Simulation summary

Calculations on Ni3Be2Si2 (R-3m) with r2SCAN yield an electrical resistivity of a square nanowire 8 nm wide at room temperature (r2SCAN) of 19.9 μΩ cm. Calculations on Li6BeO4 (Pmmn, orthorhombic) with r2SCAN yield a percentage of the positive CTE contribution offset by negative-Grüneisen modes at room temperature (r2SCAN) of 0.00 %, a mean linear thermal expansion coefficient at room temperature within the full quasi-harmonic approximation (r2SCAN) of 18.2 ppm/°C and a r2SCAN mismatch in average coefficient of linear thermal expansion at room temperature against a target of 17 × 10⁻⁶/K of 0.1 ppm/°C. With r2SCAN, we obtain for BeP2 (C2/c, monoclinic) a ΔH_f of -0.40 eV/atom. With HSE06+D3, we obtain for BHS (Pnnm, orthorhombic) a calculated band gap of 4.73 eV. Calculations on LiAl4O5(OH)3 (Cm, monoclinic) with r2SCAN yield a rigidity modulus of 79 GPa and an E-modulus of 199 GPa. With G₀W₀@r²SCAN, we obtain for HfI2 (P63/mmc, hexagonal) a G₀W₀ onset energy for fast impact ionization by hot electrons of 2.7 eV, a calculated G0W0 band gap used for the impact ionization rates of 0.95 eV, a fast impact ionisation onset E_onset for holes (G₀W₀) of 4.9 eV and a G_0W_0 lifetime τ_e at E − E_CBM = 15 eV of 0.50 fs. Calculations on CaZnO2 (P3m1) with r2SCAN yield a ΔH_f of -2.33 eV/atom. With HSE06 with independent particles, at long wavelengths, we obtain for MnGa2S4 (I-4, tetragonal) a static birefringence Δn (HSE06, IPA) of 0.016 and a zero-frequency refractive index n(0) from HSE06 bands in the IPA of 2.23. With r2SCAN, we obtain for Y2AlGe2 (Immm) a ΔH_f of -0.82 eV/atom. Calculations on the CaY4ReIr2AlH24 (11-20) surface (R3m, rhombohedral) with r2SCAN yield an ionization potential of 4.41 eV. Calculations on Ca2SnGeTe4 (Pm) (no spin) with r²SCAN+rVV10 yield a calculated E_g^dir of 0.89 eV. Calculations on BaCaLa2O2F6 (P4mm, tetragonal) with PBEsol, at 300 K with vibrations yield an atomic volume at room temperature with phonon contributions (PBEsol) of 16.25 Å^3/atom. With r²SCAN+U, we obtain for Ba2FeScO6 (P63mc, hexagonal) a highest magnetic moment on any atom of 2.76 μB, a saturation magnetization of 0.00 T and an energy gain of the FM state over the most stable alternative spin configuration of -4 meV per magnetic atom. Calculations on In2NbS2 (R3m, rhombohedral) with r²SCAN+rVV10 yield an atomic volume of 21.8 Å^3/atom. Calculations on SiTe (Cmc21, orthorhombic) with HSE06+D3 (remark: relaxed again to a b axis 6% shorter than its try's) yield a wavenumber of the most intense Raman band calculated with HSE06 of 148 1/cm, an absolute Raman efficiency of the dominant line above 50 cm⁻¹ at the HSE06 level of 12880.8 10⁻⁹ per cm and steradian, a HSE06 differential Raman cross section per unit volume summed over all non-LO lines above 50 cm⁻¹ of 43205.1 10⁻⁹ per cm and steradian, a fraction of the total integrated Raman intensity in the strongest peak (HSE06) of 30 % and a HSE06 maximum zone-center phonon frequency without the non-analytical term correction of 548 1/cm. Experimentally, GeO2 (P42/mnm) has a thermal conductivity of 52.9 W/(m K) (film, 1100 nm, along c, 300 K, time-domain thermoreflectance). With Boltzmann equation in PET-MAD, on a structure that the potential relaxed and DFT didn't, we obtain for tetragonal GeO2 (temperature: 300, grain: 20) a coherence fraction κ_C/κ_L at room temperature (MLIP, BTE) of 0.68 %, a fractional four-phonon scattering rate Γ_4/Γ_tot of heat-carrying phonons at room temperature from the Boltzmann transport equation (BTE) using an ML interatomic potential of 2.6 %, a phonon mean free path at which the normalized cumulative κ_L reaches 0.5 (BTE with an MLFF, T = 300 K) of 54.1 nm, a lattice thermal conductivity along the a axis at room temperature from the Boltzmann transport equation with a machine learning interatomic potential of 37.44 W/(m·K), a κ_L along b at room temperature (BTE, MLIP) of 37.44 W/(m·K) and a κ_L,c(300 K) from MLIP + phonon BTE of 58.71 W/(m·K).